rev-vdW-DF2 predicts that a sheet of ZrSnS2Se2 [P2/m] (2 layers) has a calculated band gap Eg of 0.00 eV.
HSE gives a film, in (10-10) orientation, of Sc2In (thickness of about 9 Å, with substitution of the outermost Sc by Hf) a calculated band gap Eg of 0.00 eV.
PBE+D3(BJ) predicts that a (010)-oriented surface of monoclinic GeSiN2O [Cc] (5.6 Å thick film) has a calculated band gap Eg of 2.06 eV.
LDA gives a (11-20)-oriented surface of monoclinic Ga2Al3Sb5 [Cm] (8.7 Å thick film) a calculated band gap Eg of 0.72 eV.
GGA-PBE predicts that the (110) surface of Ba2InBi [Amm2] (7.2 Å film) has a calculated band gap Eg of 0.18 eV.
Measurements on bulk RuP2 (Pnnm) find an optical gap of 0.8 eV (298 K). HSE predicts that the (100) surface of marcasite-type RuP2 [Pnnm] (7.7 Å film) (remark: doubtful: the step to a band edge, which was taken from another method's bands, may not hold here) has a calculated band gap Eg of 0.00 eV.
HSE predicts that a (010)-oriented surface of monoclinic Mg2CdZnO4 [Cm] (8.4 Å thick film) has a calculated band gap Eg of 3.07 eV.
In experiments on MoSSe (P3m1), the optical gap is 1.68 eV (film, 1 layer, photoluminescence). HSE06@PBE predicts that a 2D sheet of bulk Janus 3R-MoSSe (number of layers: 2) has a calculated band gap Eg of 1.42 eV.
PBE0@PBE gives monoclinic Cs3Mg3Br7Cl2 [C2/m] a calculated band gap Eg of 5.88 eV.
HSE gives a (111)-oriented surface of L12 Pd3Sn [Pm-3m] (6.9 Å thick film) a calculated band gap Eg of 0.00 eV.
Measurements on bulk SnS2 (4-layer polytype, P63mc) find a band gap of 2.22 eV (optical absorption). LDA gives a 2D sheet of 4H-tin disulfide [P6_3mc] (number of layers: 2) a calculated band gap Eg of 1.26 eV.
Measurements on bulk HfSiO4 (amorphous) find a band gap of 6.0 eV. HSE06@PBE predicts that a (110)-oriented surface of zircon-type hafnium silicate (7.0 Å thick film) has a calculated band gap Eg of 6.08 eV.
HSEsol predicts that a 2D sheet of monoclinic In3GaSe3S [Cm] (number of layers: 2) has a calculated band gap Eg of 1.85 eV.
r²SCAN gives rhombohedral MgSiTe3 [R3m] a calculated band gap Eg of 0.00 eV.
Experiment gives MgO (Fm-3m) a band gap of 7.8 eV. RPBE gives MgO [F-43m] a calculated band gap Eg of 3.31 eV.
r²SCAN gives monoclinic BaPbSO5 [Cm] a calculated band gap Eg of 4.00 eV.